Calculated properties

When 2H-SiC (No. 186) (+4.5% shear deformation between [11-20] and [1-100]) is calculated with DD-RSH-CAM, the computed direct band gap is 5.194 eV. In experiments on unstrained SiC (3C, F-43m), the smallest direct gap is 6.0 eV (298 K).
We ran HSE on Br2 O2 Sr2 Zn1 (No. 12) ((100) plane strained biaxially by +1%, remaining dimensions unchanged) and found that its computed direct band gap is 5.092 eV.
When Cl8 Hg2 Pd1 Rb2 (No. 12) (+2.25% shear deformation between [010] and [001]) is calculated with LDA, the computed direct band gap is 1.669 eV.
We ran HSE03 on GeSi7 (I-42m) (+1% biaxial strain in the (001) plane) and found that its computed direct band gap is 0.954 eV.
We ran r2SCANh on Ge2 O6 Ti1 (No. 162) and found that its computed direct band gap is 3.786 eV.
We ran GW (G0W0 from HSE06) on O6 Se1 Te1 (No. 148) and found that its computed direct band gap is 3.350 eV.
We ran HSE12 on Ag3 O4 Sb1 (No. 218) (uniaxial strain ∥ [110]: +2%) (remark: doubtful) and found that its computed direct band gap is 1.319 eV.
We ran HSE on Ag1 Al1 S2 (No. 156) ((11-20) biaxial strain, ε = +0.75%) and found that its computed direct band gap is 3.040 eV. In the lab, unstrained Ag1 Al1 S2 (I-42d) shows a band gap of 3.13 eV (single crystal, room-temperature gap).